DFT results

r2SCAN+rVV10 run on WTeSe (space group R3m) finished: volume per atom = 23.1 Å3/atom
r2SCAN+rVV10 run on CdGe6Te7 (space group R3m) finished: volume per atom = 26.9 Å3/atom
r2SCAN+U run on molybdenum trioxide (space group Pbcm) finished: volume per atom = 13.4 Å3/atom; vs measured: MoO3 (Pnma): volume 12.69 Å³/atom (diffraction)
r2SCAN run on MgGeTeO6 (space group P42nm) finished: volume per atom = 10.3 Å3/atom
PBEsol run on SiO2 (space group P-4) finished: volume per atom = 19.6 Å3/atom; vs measured: SiO2 (P3221): volume 12.56 Å³/atom (diffraction)
HSE06 run on Mg3Ga3N5 (space group P21/c) finished: volume per atom = 11.8 Å3/atom
r2SCAN run on Be2PN3 (space group Cc) finished: volume per atom = 7.8 Å3/atom
r2SCAN run on MgSn2WO6 (space group R3) finished: volume per atom = 16.5 Å3/atom
r2SCAN run on Ta4Nb2C5 (space group R-3m) finished: volume per atom = 11.9 Å3/atom
r2SCAN+rVV10 run on Rb4BeP2 (space group R-3m) finished: volume per atom = 35.4 Å3/atom
r2SCAN+U run on KVTeO6 (space group Ima2) finished: volume per atom = 14.5 Å3/atom
r2SCAN run on LiAgB2S4 (space group I-4) finished: volume per atom = 15.5 Å3/atom
r2SCAN+rVV10 run on CsLaIn4I8 (space group I-4) finished: volume per atom = 40.1 Å3/atom
PBEsol run on VCr3B8 (space group Pm) finished: volume per atom = 7.8 Å3/atom
r2SCAN run on Ti11Fe25Ge12 (space group P4/mmm) finished: volume per atom = 11.7 Å3/atom
r2SCAN run on beryllium hydride (space group Cmce) finished: volume per atom = 9.8 Å3/atom; vs measured: BeH2 (Ibam): volume 8.09 Å³/atom (diffraction)
r2SCAN run on pyrite-type NiS2 (space group Pa-3) finished: volume per atom = 15.4 Å3/atom; vs measured: volume 15.33 Å³/atom (diffraction)
r2SCAN run on MnAg3 (space group P4/nmm) finished: volume per atom = 16.8 Å3/atom
r2SCAN+rVV10 run on BiRh3S6 (space group P-31c) finished: volume per atom = 20.8 Å3/atom
PBE0 run on Ba7SrCaSi12O15(CN2)6N8 (space group P1) finished: volume per atom = 15.2 Å3/atom
r2SCAN run on potassium lutetium tungstate (space group P-3m1) finished: volume per atom = 18.4 Å3/atom; vs measured: KLuW2O8 (C2/c): volume 12.85 Å³/atom (293 K, diffraction)
r2SCAN+U run on ZnMnTi2O6 (space group R32) finished: volume per atom = 10.4 Å3/atom
HSE06 run on delafossite copper aluminum oxide (space group R-3m) finished: volume per atom = 10.0 Å3/atom; vs measured: volume 10.04 Å³/atom (diffraction)
r2SCAN+D4 run on zirconium tritelluride (space group P21/m) finished: volume per atom = 29.9 Å3/atom; vs measured: volume 28.95 Å³/atom (293 K, diffraction)